Computed values

DFT (PBEsol) run on PtAuSn₈ (C222), (100)-oriented surface, t_film = 6.4 Å finished: theoretical band gap Eg = 0.00 eV
r2SCAN meta-GGA run on HfSiC₂ (P3m1), As-on-C substitution (next to 1 Si), sublattice concentration 1/16 finished: a = 3.345 Å, c = 11.23 Å, average distance from the impurity site to its closest neighbour = 2.219 Å, atomic volume change ΔΩ/Ω0 = 3.992 %
DFT (PBEsol) run on W, (111)-oriented surface, t_film = 10.0 Å finished: mean nearest-neighbor separation = 2.589 Å, slab thickness between the outermost nuclei = 8.556 Å, shortest interatomic distance d_min = 2.475 Å
DFT (PBEsol) run on TaW₂Mo₂ (C2/m), (100)-oriented surface, t_film = 19.4 Å finished: work function Φ = 4.43 eV
DFT (PBEsol) run on GaAl2P3 (P3m1) finished: a = 3.861 Å, c = 9.455 Å, density ρ = 2.946 g/cm^3, mean nearest-neighbor separation = 2.363 Å, shortest interatomic distance d_min = 2.359 Å
r2SCAN meta-GGA run on Ni2TlS2 (I4/mmm), (101) surface, 7.1 Å film finished: electronic DOS in a window of about ±0.2 eV centered on the Fermi energy = 0.856 states/eV per atom
DFT (PBE) run on rammelsbergite (NiAs2) (Pnnm), (100) surface, 4.7 Å film finished: electronic DOS in a window of about ±0.2 eV centered on the Fermi energy = 0.629 states/eV per atom
PW91 run on HfTi₂ (P6̄m2) (remark: doubtful: it includes the strain energy of another functional's geometry) finished: E_form = 0.09 eV per atom
SevenNet-l3i5 (machine-learned potential) run on CaC2 (Cmcm) finished: E_form = -0.07 eV per atom; vs observed: CaC2 (C11, I4/mmm): formation enthalpy -59.8 kJ/mol (298 K)
MACE-MPA-0 (machine-learned potential) run on Si₂CGe (R3m), neutral Ge-on-Si antisite (site 3 of 4), relative to the pure elements, supercell of 32 atoms (remark: doubtful: it includes the strain energy of another functional's geometry) finished: ΔEf = 0.29 eV
DFT (PBE) run on Ga₂AlAs₃ (Cm), Zn-on-Ga substitution (site 2 of 2), -1.6% (101̄0) biaxial strain ({211} of the parent cubic lattice), 12.5% Zn-doped finished: a = 7.123 Å, lattice parameter b = 4.006 Å, c = 9.808 Å, mean distance between the dopant and its 4 nearest neighbours = 2.451 Å, atomic volume change ΔΩ/Ω0 = 0.002 %
DFT (PBE) run on PdNi₃Si₄ (Pm), Fe-on-Ni substitution (site 3 of 3), sublattice concentration 1/12 (remark: doubtful: it includes the strain energy of another functional's geometry) finished: substitutional energy = 0.08 eV
DFT (PBE) run on PdNiAl3 (P3m1), neutral Al interstitial, 30-atom cell finished: electronic DOS in a window of about ±0.4 eV centered on the Fermi energy = 0.229 states/eV per atom
LDA (VWN)+U run on rhombohedral CrCl₃ finished: magnetic moment per atom = 0.75 μB/atom; vs observed: saturation moment per atom 0.75 μB (rhombohedral low-temperature phase, in a saturating field, 2 K, magnetization)
MACE-MPA-0 (machine-learned potential) run on β-quartz SiO₂ finished: mean atomic volume = 14.0 A^3/atom; vs observed: volume 13.23 Å³/atom (diffraction)
DFT (PBE) run on ZnO, (101̄0)-oriented surface, t_film = 8.5 Å finished: γ_surf = 0.83 J/m²
DFT (PBE) run on simple cubic Ge (Pm-3m) finished: electronic DOS in a window of about ±0.2 eV centered on the Fermi energy = 0.483 states/eV per atom, Fermi-surface average of vF = 14.10 10⁵ m/s
PBE+D3(BJ) run on Bi₂S₃ (R3̄m), sheet, 2-layer-thick film finished: mean nearest-neighbor separation = 2.777 Å, thickness d from the bottommost to the topmost atom = 15.80 Å, avg. interlayer spacing = 9.177 Å
DFT (PBE) run on B19 WIr, (001)-oriented surface, t_film = 19.4 Å finished: electronic DOS in a window of about ±0.2 eV centered on the Fermi energy = 0.763 states/eV per atom
SevenNet-0 (machine-learned potential) run on rutile-type IrO₂, (001)-oriented surface, t_film = 4.7 Å finished: γ_surf = 1.81 J/m²
DFT (PBEsol) run on ZrTaC₂ (R3̄m), (101̄0)-oriented surface, t_film = 3.7 Å finished: work function Φ = 3.24 eV
r2SCAN meta-GGA run on InAlO₃ (P6₃/mmc), F-on-O substitution (4-fold site), sublattice concentration 1/18 finished: substitutional energy = 1.18 eV
vdW-DF-C09 run on Sc₈P₃I₃ (P1̄), S-on-I substitution (site 1 of 2), sublattice concentration 1/6 finished: electronic DOS in a window of about ±0.4 eV centered on the Fermi energy = 0.713 states/eV per atom
DFT-LDA run on MnNiP (Pnma) finished: electronic DOS in a window of about ±0.4 eV centered on the Fermi energy = 0.740 states/eV per atom, electron spin polarization in an energy window around EF = -37.23 %, largest local magnetic moment (spin contribution) = 1.704 Bohr magnetons